First-principles data

P2Sc3 (Pnma), pH: 7 by a Pourbaix diagram (r²SCAN, with tabulated energies of ions and oxides) → driving force to decompose in water at pH 7 and 1.23 V 7.86 eV per atom, share of its atoms other than O and H that dissolve or leave as gas at pH 7 and 1.23 V 0.00 %, volume of the solids with oxygen that it turns into at pH 7 and 1.23 V, over its own 2.9
Cu2F2O (Fddd) by r²SCAN+U → energy of formation -1.4 eV/atom
KPRu (P4/nmm) by r²SCAN+rVV10 → states at Fermi level 0.341 per eV per atom
Sc4Cu2O (I4/mmm) by r2SCAN → volume 17 Å³/atom
AsBi3Ga4 (P-43m) by r²SCAN+rVV10 → bulk modulus 50 GPa
AuBiPd4 (P4/mmm) by r2SCAN → shear modulus 45 GPa, Young's modulus 123 GPa
CuIn3P2Te2 (P-4m2) by r²SCAN+rVV10 → shear modulus 27 GPa, Young's modulus 70 GPa
LiNaS (P4/nmm) by HSE06 → theoretical least direct gap 4.23 eV
SnTe4Zr (Cmc2_1) by r²SCAN+rVV10 → shear modulus 17 GPa, Young's modulus 41 GPa
Mn2O12P3 (R-3) by r²SCAN+U → energy of formation -2.1 eV/atom
AgF4Na (1 0 0) (I4/mcm) by r2SCAN → ionization energy 9.1 eV
AgAlCdTe3 (1 0 1) (Cc) by r²SCAN+rVV10 → surface energy 0.4 J/m2
Al5Dy2Fe12 (R3m) by r2SCAN (remark: 4f moments left out) → largest atomic moment 2.77 μB, magnetisation 1.24 T, size of the spin polarisation at Fermi level 28 %, lead of parallel spins over the best other order 23 meV per magnetic atom
K3SiTe3 (1 1 -1) (C2/m) by r2SCAN → surface energy 0.3 J/m2
Be4NiZn (F-43m) by r2SCAN → net moment 0.0 μB/atom
marcasite-type iron diphosphide (0 0 1), spin polarization neglected by r2SCAN → surface energy 2.0 J/m2
Co3Ni (P63/mmc) by r2SCAN → density 9.22 g/cm³, energy above competing phases -9 meV/atom, cohesive energy 4.73 eV/atom, states at Fermi level 0.50 per eV per atom
B4Fe2Mn (1 0 5) (Immm) by PBEsol → surface energy 2.6 J/m2
SrMg3H8 (Pm-3m) by r2SCAN → net moment 0.0 μB/atom
hausmannite (manganese(II,III) oxide) by r²SCAN+U → lead of the lowest order, collinear or not, over parallel spins 44 meV per magnetic atom
TiSnSb (Fddd), (010) surface by r2SCAN → work function 4.1 eV
LiSrSb (Pnma) by HSE06 → theoretical least direct gap 1.20 eV, density 4.38 g/cm³, energy above competing phases -80 meV/atom
B1 titanium carbide by OFR2 → density 4.94 g/cm³, states at Fermi level 0.13 per eV per atom; vs observed: density 4.93 g/cm³ (face-centred cubic, 298 K)
Mn5Al2B2 (Cmce) by r2SCAN → largest atomic moment 2.66 μB, magnetisation 0.00 T, size of the spin polarisation at Fermi level 0.00 %, lead of parallel spins over the best other order -55 meV per magnetic atom